Computed values

compound & space group & system & measured & theory & result \\
\hline
Sc$_2$InN$_3$ & P$\bar{3}$m1 & at 3 GPa & - & GGA-PBE & lattice parameter a 3.238 angstrom; c 7.827 angstrom; ρ 5.764 g/cm^3; mean nearest-neighbour distance 2.262 angstrom; min. N–1NN distance 2.243 angstrom; longest N bond length in the first coordination shell 2.324 angstrom \\
Cd$_6$S$_3$SeTe$_2$ & P3m1 & - & - & DFT-LDA & lattice parameter a 4.256 angstrom; c 20.94 angstrom; ρ 5.585 g/cm^3; mean nearest-neighbour distance 2.561 angstrom; min. Se–1NN distance 2.590 angstrom; longest Se bond length in the first coordination shell 2.605 angstrom \\
ordered TlAlS$_{0.5}$Se$_{1.5}$ & P3m1 & -1.6% uniaxial strain along [1-100] & - & PBE+D3(BJ) & lattice parameter a 3.826 angstrom; c 16.21 angstrom; ρ 5.852 g/cm^3; mean nearest-neighbour distance 2.545 angstrom; min. Al–1NN distance 2.462 angstrom; longest Al bond length in the first coordination shell 2.641 angstrom \\
ordered Ga$_{0.75}$Al$_{0.25}$As & P3m1 & - & - & GGA-PBE & lattice parameter a 4.062 angstrom; c 13.37 angstrom; ρ 4.658 g/cm^3; mean nearest-neighbour distance 2.491 angstrom; min. Al–1NN distance 2.483 angstrom; longest Al bond length in the first coordination shell 2.494 angstrom \\
marcasite-type RuAs2 & Pnnm & - & a = 5.41, b = 6.17 Å (on the paper's own axes), density 8.364 g/cm³ (loellingite, 298 K) & GGA-PBE & lattice parameter a 5.493 angstrom; unit-cell edge length b 6.248 angstrom; c 3.013 angstrom; ρ 8.059 g/cm^3; mean nearest-neighbour distance 2.468 angstrom \\
PbZrO3 & P4mm & - & PbZrO3 (Pbam): density 8.3 g/cm³ & GGA-PBEsol & lattice parameter a 4.105 angstrom; c 4.251 angstrom; ρ 8.029 g/cm^3; mean nearest-neighbour distance 2.125 angstrom \\
BaCu$_2$SnSe$_4$ & Ama2 & - & a = 11.121, b = 11.237, c = 6.753 Å (298 K, diffraction, on the paper's own axes), density 5.555 g/cm³ (orthorhombic, X-ray density) & GGA-PBE & lattice parameter a 11.22 angstrom; unit-cell edge length b 11.43 angstrom; c 6.849 angstrom; ρ 5.287 g/cm^3; mean nearest-neighbour distance 2.592 angstrom; min. Se–1NN distance 2.449 angstrom \\
TiMoCoAu & P4mm & -0.8% biaxial strain in the (001) plane & - & GGA-PBE & lattice parameter a 3.141 angstrom; c 6.050 angstrom; ρ 11.12 g/cm^3; mean nearest-neighbour distance 2.619 angstrom; min. Au–1NN distance 2.733 angstrom; longest Au bond length in the first coordination shell 3.223 angstrom \\
ordered InAs$_{0.75}$P$_{0.25}$ & P$\bar{4}$3m & - & - & GGA-PBE & lattice parameter a 6.132 angstrom; ρ 5.150 g/cm^3; mean nearest-neighbour distance 2.632 angstrom \\
Zn$_3$S$_2$Te & P3m1 & -1% biaxial strain in the (0001) plane & - & DFT-LDA & lattice parameter a 3.879 angstrom; c 9.682 angstrom; ρ 5.104 g/cm^3; mean nearest-neighbour distance 2.335 angstrom; min. Te–1NN distance 2.506 angstrom; longest Te bond length in the first coordination shell 2.590 angstrom \\
Bi$_4$Ti$_3$O$_{12}$ & C2/m & at 4 GPa & Bi4Ti3O12 (phase not stated) at ambient pressure: density 8.04 g/cm³ & GGA-PBE & lattice parameter a 5.471 angstrom; unit-cell edge length b 5.397 angstrom; c 16.61 angstrom; ρ 8.006 g/cm^3; mean nearest-neighbour distance 1.999 angstrom; min. O–1NN distance 1.774 angstrom \\
InBCO & - & 2D slab & - & GGA-PBEsol & lattice parameter a 2.983 angstrom; mean nearest-neighbour distance 1.881 angstrom; separation of the outermost nuclei along the surface normal 3.394 angstrom \\
GaAlP2 & R3m & - & - & GGA-PBEsol & lattice parameter a 3.858 angstrom; c 18.90 angstrom; ρ 3.245 g/cm^3; mean nearest-neighbour distance 2.361 angstrom \\
Ge3SSeTe & Cm & - & - & GGA-PBE & lattice parameter a 17.67 angstrom; unit-cell edge length b 4.016 angstrom; c 4.269 angstrom; ρ 5.062 g/cm^3; mean nearest-neighbour distance 2.613 angstrom; lattice parameter β (conventional cell) 98.74 deg \\
α-Ag$_3$VO$_4$ & - & +1.5% biaxial strain in the (001) plane & Ag3VO4 (C2/c): a = 10.176, b = 4.978, c = 10.214 Å (single crystal, 100 K, single-crystal X-ray diffraction, on the paper's own axes) & r²SCAN & lattice parameter a 10.22 angstrom; unit-cell edge length b 5.062 angstrom; c 10.08 angstrom; ρ 6.210 g/cm^3; mean nearest-neighbour distance 1.911 angstrom; min. O–1NN distance 1.720 angstrom \\
elpasolite Cs$_2$LiYCl$_6$ & Fm$\bar{3}$m & - & a = 10.479 Å (elpasolite (cubic K2NaAlF6 type), powder X-ray diffraction), density 3.31 g/cm³ & GGA-PBE & lattice parameter a 10.61 angstrom; ρ 3.191 g/cm^3; mean nearest-neighbour distance 2.869 angstrom; min. Cl–1NN distance 2.646 angstrom; longest Cl bond length in the first coordination shell 2.660 angstrom \\
Sn3Ge3As8 & R3 & -2% uniaxial strain along [0001] & - & GGA-PBE & lattice parameter a 12.77 angstrom; c 7.697 angstrom; ρ 5.382 g/cm^3; mean nearest-neighbour distance 2.543 angstrom; min. Ge–1NN distance 2.486 angstrom; longest Ge bond length in the first coordination shell 2.547 angstrom \\
TaNbO$_5$ & Pm & -1.5% uniaxial strain along [001] & - & GGA-PBE & lattice parameter a 3.881 angstrom; unit-cell edge length b 3.878 angstrom; c 6.738 angstrom; ρ 5.977 g/cm^3; mean nearest-neighbour distance 1.930 angstrom; min. O–1NN distance 1.872 angstrom \\
monoclinic AlNbO$_4$ & - & -3% biaxial strain in the (001) plane & AlNbO4 (C2/m): a = 12.156, b = 3.735, c = 6.489 Å (X-ray powder diffraction, on the paper's own axes) & GGA-PBE & lattice parameter a 11.88 angstrom; unit-cell edge length b 3.679 angstrom; c 6.668 angstrom; ρ 4.390 g/cm^3; mean nearest-neighbour distance 1.836 angstrom; min. Al–1NN distance 1.807 angstrom \\
AuInSbCl & R3m & at 1.5 GPa & - & GGA-PBE & lattice parameter a 4.237 angstrom; c 20.85 angstrom; ρ 7.207 g/cm^3; mean nearest-neighbour distance 2.806 angstrom; mean distance d$_{avg}$ of the 9 nearest atoms from the In site 3.336 angstrom \\
ScZn2 & I41/amd & - & - & GGA-PBE & lattice parameter a 4.245 angstrom; ρ 5.598 g/cm^3; mean nearest-neighbour distance 2.775 angstrom \\
ordered Sn$_{0.25}$Ge$_{0.375}$Si$_{0.375}$ & P3m1 & - & - & r²SCAN & lattice parameter a 4.098 angstrom; c 13.54 angstrom; ρ 4.550 g/cm^3; mean nearest-neighbour distance 2.470 angstrom \\
ferruccite (NaBF4) & Cmcm & - & a = 6.842, b = 6.272, c = 6.795 Å (293 K, synchrotron powder XRD, on the paper's own axes), density 2.47 g/cm³ (293.15 K) & GGA-PBE & lattice parameter a 6.975 angstrom; c 6.959 angstrom; ρ 2.363 g/cm^3; mean nearest-neighbour distance 1.573 angstrom \\
ordered GaTe$_{0.5}$Se$_{0.5}$ & - & 2D slab & - & GGA-PBEsol & lattice parameter a 3.907 angstrom; mean nearest-neighbour distance 2.504 angstrom; separation of the outermost nuclei along the surface normal 4.893 angstrom; min. Se–1NN distance 2.515 angstrom; longest Se bond length in the first coordination shell 2.515 angstrom \\